compound  space group  case  experiment  theory  remark  result
(100) monoclinic InGeTe3 surface  P21/m  11.1 Å film  -  SOGGA  doubtful: it includes the strain energy of another functional's geometry  E_surf 0.20 J m⁻²
Ca2NH  Fd-3m  neutral N vacancy, 32-atom cell  -  PBEsol0  -  theoretical largest spacing between adjacent energy levels near the Fermi level 1.131 eV; theoretical E_gap (HOMO-LUMO) 0.000 eV
(010) monoclinic Cu2NiTi surface  P21/m  3.8 Å film  -  DFT (LDA)  -  theoretical band gap Eg 0.00 eV
orthorhombic Rh2Mo  Cmcm  neutral V_Rh defect (next to 4 Mo and 8 Rh), 36-atom cell, Rh-rich  -  DFT-r2SCAN  -  defect formation enthalpy ΔHf 2.43 eV
alpha-GaAgO2  R-3m  -  band gap 2.5 eV (3-layer polytype, powder, diffuse reflectance)  r²SCANh  -  theoretical largest spacing between adjacent energy levels near the Fermi level 1.839 eV; theoretical E_gap (HOMO-LUMO) 1.839 eV
Hf4C2AsTe  P-6m2  (11-20) surface, 3.4 Å film  -  rev-vdW-DF2  doubtful: it includes the strain energy of another functional's geometry  E_surf 1.65 J m⁻²
ordered W0.2Mo0.8S0.8Se1.2  -  Br_Se defect (site 1 of 6) in a sheet, 1 in 12  -  DFT-r2SCAN  -  theoretical largest spacing between adjacent energy levels near the Fermi level 0.890 eV; theoretical E_gap (HOMO-LUMO) 0.374 eV
(10-10) hexagonal SnZnYb surface  P63mc  11.9 Å film  -  optPBE-vdW  -  workfunction 4.48 eV
TiAl8  I4/mmm  (110) surface, 12.2 Å film  -  DFT-r2SCAN  -  mean NN distance 2.753 angstrom; vertical distance between the film's topmost and bottommost nuclei 10.02 angstrom; shortest interatomic distance d_min 2.725 angstrom
C15 Rh2Lu  Fd-3m  Ni_Rh defect, 1 in 16  -  DFT-r2SCAN  -  unit cell dimension a 7.391 angstrom; mean distance between the dopant and its 6 nearest neighbours 2.553 angstrom; lattice volume change on a per-atom basis -0.971 %
(110) orthorhombic NiTbMg surface  Cmcm  10.4 Å film  -  DFT-PBEsol  -  E_surf 1.29 J m⁻²
tetragonal Mo4Ta3Ti  P4/mmm  neutral V_Ta defect (site 1 of 3), 32-atom cell  -  DFT-PBEsol  -  mean density of states in a window of roughly ±0.4 eV centred on EF 0.939 states/eV per atom
(11-20) hexagonal NiZr2P2 surface  P63/mmc  7.5 Å film  -  N12  doubtful: it includes the strain energy of another functional's geometry  E_surf 2.17 J m⁻²
thortveitite (Sc2Si2O7)  -  Ta_Sc defect, 1 in 6  -  DFT-r2SCAN  -  ΔE_sub 5.50 eV
CaMgIn  Pnma  (100) surface, 7.7 Å film  -  DFT-r2SCAN  -  mean density of states in a window of roughly ±0.2 eV centred on EF 0.547 states/eV per atom
CsAsH  C2/m  (010) surface, 8.5 Å film  -  DFT-r2SCAN  -  electron affinity χ 2.16 eV
monoclinic Ga4In3AsSb6  Cm  neutral V_Sb defect (site 4 of 6), 42-atom cell, from the pure elements  -  SevenNet-l3i5 (machine-learned potential)  -  defect formation enthalpy ΔHf 1.89 eV
NiAs-type AlAs  -  Si_As defect, 1 in 36  -  DFT-r2SCAN  -  unit cell dimension a 3.760 angstrom; lattice parameter c 5.907 angstrom; mean distance between the dopant and its 6 nearest neighbours 2.592 angstrom; lattice volume change on a per-atom basis 0.025 %
monoclinic V3Si  C2  Ga_Si defect, 1 in 8  -  DFT-HSE06  doubtful: the cells may differ in a second way, such as a distortion that only some of them made, so their differences needn't come from the stated change  mean density of states in a window of roughly ±0.4 eV centred on EF 0.503 states/eV per atom
4H-Ag  -  Lu_Ag defect (site 2 of 2), 1 in 36  -  MACE-MPA-0 (machine-learned potential)  -  ΔE_sub -0.79 eV
(10-10) trigonal Pt3GeBi5 surface  P31m  22.7 Å film  -  DFT-HSE06  -  theoretical band gap Eg 0.00 eV
rhombohedral AgAuMgSr  R3m  -  -  DFT-PBEsol  -  elastic stiffness c13 23.96 GPa; elastic stiffness c33 51.89 GPa; elastic stiffness c44 18.38 GPa; ν (Hill average) 0.285; aggregate compressional wave velocity VP 3.218 km/s; shear sound speed (polycrystalline) 1.764 km/s
(010) orthorhombic AlWO4 surface  Cmmm  6.6 Å film  -  DFT-r2SCAN  -  mean density of states in a window of roughly ±0.2 eV centred on EF 0.406 states/eV per atom
hexagonal Ni3Co  P-6m2  -  -  EAM (force field)  -  volume per atom 11.0 Å³/atom
trigonal TlGeVCl6  P312  neutral v_Cl defect, 27-atom cell  -  DFT-PBEsol  -  total magnetic moment per cell 7 μB; highest spin moment of any atom 2.043 μB
SnCdP2 chalcopyrite  -  Ag_Sn defect, 1 in 8  -  DFT (LDA)  doubtful  ΔE_sub 2.27 eV
orthorhombic WTaSi  Pnma  neutral V_Si defect, 24-atom cell  -  DFT-r2SCAN  -  mean density of states in a window of roughly ±0.4 eV centred on EF 0.512 states/eV per atom
CsKS  P4/nmm  (100) surface, 15.1 Å film  -  DFT-PBEsol  -  E_vac − E_VBM 3.00 eV
monoclinic Tl8Hg4TeSeO2  C2/m  -  -  DFT-HSE06  doubtful: it includes the strain energy of another functional's geometry  mixing enthalpy with respect to P2/m Hg2Tl4SeO and P2/m Hg2Tl4TeO 5.875 meV/atom
trigonal ordered Hf0.75Zr0.25Re2  P3m1  -  -  DFT-r2SCAN  -  mean density of states in a window of roughly ±0.4 eV centred on EF 0.802 states/eV per atom; mixing enthalpy with respect to P63/mmc HfRe2 and P63/mmc ZrRe2 0.302 meV/atom
Sc4AsTe4  C2/m  (010) surface, 6.0 Å film  -  DFT-PBEsol  -  E_surf 0.90 J m⁻²
Sn2O3  R-3  sheet, 2 layers  -  DFT (LDA)  -  effective mass of electrons 0.92 m0